First-principles data

DFT (PBE) gives CuTa (P6<sub>3</sub>/mmc, hexagonal) a lattice constant a of 4.032 Å, a lattice constant c of 4.687 Å, a density of 12.31 g/cm³, a mean distance to the nearest neighbour of 2.475 Å and a shortest distance from Cu to another atom of 2.343 Å.
DFT (PBEsol) predicts that AsOTa (C2/m, monoclinic) has a density of 7.493 g/cm³, a mean distance to the nearest neighbour of 2.099 Å, a lattice constant a of 18.61 Å, a lattice constant b of 3.796 Å, a lattice constant c of 7.377 Å and a β of the conventional cell of 112.3 °.
When unstrained V2O5 (Pmmn) is measured, the smallest direct gap is 2.3 eV (powder, diffuse reflectance). HSE06 hybrid DFT gives vanadium pentoxide (Pmmn, orthorhombic) (+2% uniaxial strain along [100]) a theoretical smallest direct gap of 3.291 eV.
Measurements on Sc (P63/mmc) find a density of 2.992 g/cm³ (hcp, 293 K, X-ray) and a = 3.309, c = 5.273 Å (α, hcp). DFT (PBE) gives hcp scandium a density of 3.038 g/cm³, a mean distance to the nearest neighbour of 3.212 Å, a lattice constant a of 3.317 Å, a lattice constant c of 5.158 Å and a mean distance from the Sc site to its 12 nearest neighbours of 3.265 Å.
HSE06@PBE predicts that InSbTe3 (Cc) has a theoretical smallest direct gap of 1.141 eV.
DFT (PBEsol) gives AlInN<sub>4</sub>Sc<sub>2</sub> (P-4m2, tetragonal) (-0.75% biaxial strain in the (001) plane) (remark: doubtful) a hole mass (harmonic mean over directions) of 1.063 m_e.
DFT (PBE) predicts that Ta2VN3 (P-6) (-2.25% biaxial strain in the (0001) plane, other dimensions held) (remark: doubtful) has a density of states within about 0.2 eV of the Fermi level of 0.181 states/eV per atom.
r2SCAN meta-GGA predicts that InGaSTe (Fmmm) (at 4 GPa) (remark: doubtful: the k-mesh, or the interpolation on it, may be too coarse) has a lattice constant a of 6.861 Å, a lattice constant b of 10.27 Å, a lattice constant c of 11.05 Å, a density of 5.874 g/cm³, a mean distance to the nearest neighbour of 2.734 Å and a shortest distance from Ga to its first shell of neighbours of 3.151 Å.
PBEsol+D3(BJ) predicts that Sn2ZnO3 (Cmm2) (remark: doubtful: it includes the strain energy of another functional's geometry) has a formation energy of -1.2 eV/atom.
PET-OMat-S+D3(BJ) (machine-learned potential) predicts that LuCuAsI (P3m1) (remark: without LO-TO splitting) has a highest zone-center phonon of 258 cm-1.
r2SCAN meta-GGA predicts that H<sub>6</sub>Mg<sub>2</sub>Os (Fm-3m, cubic) (+3% biaxial strain in the (111) plane, other dimensions held) has a theoretical smallest direct gap of 3.683 eV.
r2SCAN meta-GGA predicts that As<sub>3</sub>Ge<sub>5</sub> (P4/mmm, tetragonal) (P4/mmm order with 42% unlike pairs) (remark: doubtful: it includes the strain energy of another functional's geometry) has a formation energy of 0.3 eV/atom.
DFT (PBE) predicts that Al<sub>4</sub>NiRhRu<sub>2</sub> (R-3m, rhombohedral) (-3% uniaxial strain along [0001]) has a lattice constant a of 4.236 Å, a lattice constant c of 19.97 Å, a density of 7.570 g/cm³, a mean distance to the nearest neighbour of 2.472 Å, a shortest distance from Rh to its first shell of neighbours of 2.497 Å and a longest distance from Rh to its first shell of neighbours of 2.590 Å.
DFT (PBEsol) predicts that Co2Cu (I4/mcm) has a magnetic moment of 1.1 μB/atom.
Tersoff (force field) gives Ge9Si (R3m) (+2% uniaxial strain along [11-20], other dimensions held) an energy relative to the unstrained cell of 4.316 meV/atom and a uniaxial stress, positive in tension of 3.078 GPa.
DFT (PBEsol) predicts that MgSSeZn (P3m1, trigonal) has a formation energy of -1.0 eV/atom.